Computed values

lead hafnium oxide (PbHfO3) in Pnma, #62 by HSE06 hybrid DFT => theoretical band gap Eg 2.95 eV; vs measured: PbHfO3 (perovskite, Pbam): band gap 3.4 eV (optical measurement)
AgAl2CuS4 in I-4, #82 by r²SCANh => theoretical band gap Eg 2.95 eV
HgO2Tl2 in C2/m, #12 by HSE06 hybrid DFT => theoretical band gap Eg 1.88 eV
AcBiO6Ra2 in R-3, #148 by HSE06 hybrid DFT => theoretical band gap Eg 3.37 eV